Computed values

Q: What does r2SCAN give for Mo3Ir4Sn8 (P-3m1)?
A: The cell volume per atom is 19.7 Å³ per atom.

Task: estimate the r²SCAN+rVV10 result for tetragonal strontium hydride bromide (SrHBr) (#129).
Answer: crystallographic density Dx 4.37 g/cc, formation energy with respect to competing phases -53 meV/atom and crystal binding energy relative to isolated atoms 3.55 eV/atom
In the lab, it shows a density of 4.24 g/cm³ (PbFCl type).

Task: estimate the r²SCAN+rVV10 result for Lu7Zr3Sb7 (P4/nmm).
Answer: cell volume per atom 25.9 Å³ per atom

Task: estimate the r2SCAN result for Sc3RuC4 (Immm).
Answer: net magnetic moment μ 0.00 Bohr magnetons per atom

Task: estimate the HSE06 result for hexagonal Li3HSe (#194).
Answer: calculated lowest direct bandgap 3.99 eV

Task: estimate the r2SCAN result for double perovskite barium lutetium tantalate.
Answer: static k value 37.9

Q: What does r²SCAN+rVV10 give for LiSbP2Se6 (P21)?
A: The crystallographic density Dx is 4.43 g/cc, the formation energy with respect to competing phases is 34 meV/atom and the crystal binding energy relative to isolated atoms is 3.14 eV/atom.

Task: estimate the r2SCAN result for hexagonal ZnPd2Ba3P3 (#189).
Answer: cell volume per atom 24.5 Å³ per atom

Q: What does r²SCAN+rVV10 give for trigonal TiZrTe2 (#164)?
A: The cell volume per atom is 23.2 Å³ per atom.

Q: What does r²SCAN+rVV10 give for TlI3 (C2/m)?
A: The cell volume per atom is 41.7 Å³ per atom.

Q: What does r²SCAN+U give for rhombohedral lanthanum cobalt manganite (La2CoMnO6) (#148)?
A: The maximum magnetic moment on an individual atom is 2.76 μB and the μ0M is 0.59 T.
In experiments on La2CoMnO6 (P21/c), the saturation moment per atom is 0.568 μB (powder, 5 K, vibrating-sample magnetometry at 5 T).

Q: What does r²SCAN+rVV10 give for triclinic SrNaB5O9 (#1)?
A: The net magnetic moment μ is 0.00 Bohr magnetons per atom.